Simulation summary

compound, symmetry, case, method, average volume per atom [Å³/atom], experiment
YNi4B, P6/mmm, at 5 GPa, SevenNet-0 (machine-learned potential), 12.1, -
hexagonal NiGe, P6_3/mmc, -, AM05, 13.5, NiGe (Pnma): volume = 13.40 Å³/atom (diffraction)
rhombohedral B13N2, -, -, MACE-MPA-0 (machine-learned potential), 7.1, "volume = 7.00 Å³/atom (297 K, diffraction)"
trigonal NaSrRhF6, P312, +2.4% biaxial strain in the (0001) plane, PET-MAD-S 1.6 (machine-learned potential), 15.2, -